We ran TASK on monoclinic K2CO3 (potassium carbonate) [P21/m] (using the Ag2CO3 cell parameters) and found that its computed band gap is 6.64 eV.

When InGaS3 [Cmc21] (-1.2% biaxial strain in the (010) plane) is calculated with rev-vdW-DF2, the computed band gap is 1.67 eV. When unstrained InGaS3 (P61) is measured, the band gap is 2.73 eV (imaging spectroscopic ellipsometry).

When ScMo2AlIn3 [Cmmm] (Cmmm order with 50% unlike pairs) is calculated with HSE, the computed band gap is 0.00 eV.

We ran GGA-PBEsol on antifluorite magnesium germanide (remark: doubtful: the gap is so narrow that the bands may be crossed or inverted) and found that its computed band gap is 0.08 eV. Experiment gives Mg2Ge (Fm-3m) a band gap of 0.54 eV (antifluorite, 298 K).

When monoclinic ordered GaP0.6As0.4 [C2] (under biaxial strain of -1% in the (010) plane) is calculated with r²SCAN, the computed band gap is 1.65 eV. When unstrained GaP0.6As0.4 (alloy, F-43m) is measured, the band gap is 2.1 eV (300 K).

When orthorhombic ordered Si0.5Ge0.5 [Pnnm] is calculated with HSE, the computed band gap is 1.14 eV. Experiment gives Si0.5Ge0.5 (alloy, amorphous) an optical gap of 1.45 eV (film, hydrogenated a-Si,Ge:H, about 50 at.% Ge, glow discharge, Tauc plot).

When rhombohedral Y2BiTe [R-3m] is calculated with WC, the computed band gap is 0.00 eV.

When Y4IrSe3 [Cmmm] (on the lattice of Y4IrS3) is calculated with optB88-vdW, the computed band gap is 0.00 eV.